Simulation summary

monoclinic InAlN<sub>2</sub> in #12; HSEsol; calculated min. direct gap: 2.869 eV [measured: Al0.5In0.5N (alloy, wurtzite, P63mc): optical gap = 2.56 eV (film, sputtered on sapphire, degenerate n-type 10^20-10^21 cm-3, Burstein-Moss shifted)]
willemite-II silicon nitride, 3 GPa; TPSS; calculated min. direct gap: 4.331 eV [measured: Si3N4 (Fd-3m) at ambient pressure: band gap = 5.05 eV]
rhombohedral HfZr<sub>3</sub>O<sub>8</sub> in #166; PBE; calculated min. direct gap: 3.688 eV
Cu2ScGaO4 in P-3m1; LDA; calculated min. direct gap: 1.708 eV
monoclinic Ti<sub>3</sub>SiO<sub>8</sub> in #12, using the Sn<sub>3</sub>SiO<sub>8</sub> cell parameters; PBE (remark: doubtful); calculated min. direct gap: 1.290 eV
tetragonal CsReS<sub>4</sub> in #141; HSE06; calculated min. direct gap: 1.889 eV
monoclinic Y<sub>2</sub>GeSiO<sub>7</sub> in #8, +1.5% equibiaxial strain in (010); PBE; calculated min. direct gap: 4.321 eV
sodalite-type Ca<sub>4</sub>Al<sub>6</sub>O<sub>12</sub>S in #217; PW91; calculated min. direct gap: 3.739 eV
WSSe, sheet; HSE03; calculated min. direct gap: 2.198 eV
germanium monosulfide, free-standing 2D crystal; WC; calculated min. direct gap: 1.396 eV
rhombohedral ScGaO<sub>3</sub> in #155, using the ScAlO<sub>3</sub> cell parameters; PBE; calculated min. direct gap: 4.187 eV
trigonal W<sub>2</sub>SSe<sub>3</sub> in #164; HSE06; calculated min. direct gap: 1.367 eV
rhombohedral LaAl<sub>2</sub>BO<sub>6</sub> in #155; HSE06@PBE; calculated min. direct gap: 4.929 eV
2H-silicon carbide in #186, under uniaxial strain of -0.5% in the [0001] direction; HSE06@PBE; calculated min. direct gap: 5.005 eV [measured: unstrained SiC (cubic, F-43m): smallest direct gap = 6.0 eV (300 K)]
Tl9Sb2AsS9 in P3m1, +2% biaxial strain in the (11-20) plane; RPBE; calculated min. direct gap: 1.688 eV
tetragonal LaSc<sub>2</sub>S<sub>4</sub>I in #123, under uniaxial strain of -3% in the [100] direction; HSE03; calculated min. direct gap: 1.337 eV
orthorhombic Au<sub>3</sub>TaSe<sub>2</sub>Te<sub>2</sub> in #35; HSE03; calculated min. direct gap: 1.835 eV
tetragonal WMoO<sub>6</sub> in #99; PBEsol; calculated min. direct gap: 0.149 eV
zinc blende indium phosphide in #216; GW (G₀W₀@PBE); calculated min. direct gap: 0.948 eV [measured: band gap = 1.34 eV (zinc blende, 300 K)]
orthorhombic selenium dioxide in #26; GW (G₀W₀@PBE); calculated min. direct gap: 5.391 eV
tetragonal YSc<sub>2</sub>InN<sub>4</sub> in #119; PBEsol; calculated min. direct gap: 0.727 eV
vacancy-ordered double perovskite Rb<sub>2</sub>SeBr<sub>6</sub>; PBEsol; calculated min. direct gap: 1.944 eV
LaIn2N3 in P-3m1, on the lattice of LaSc2N3; PBEsol; calculated min. direct gap: 0.498 eV
rhombohedral CsO<sub>3</sub>Cl in #160, +1.5% (11-20) biaxial strain, out-of-plane dimension fixed; GW (G₀W₀@PBE); calculated min. direct gap: 8.794 eV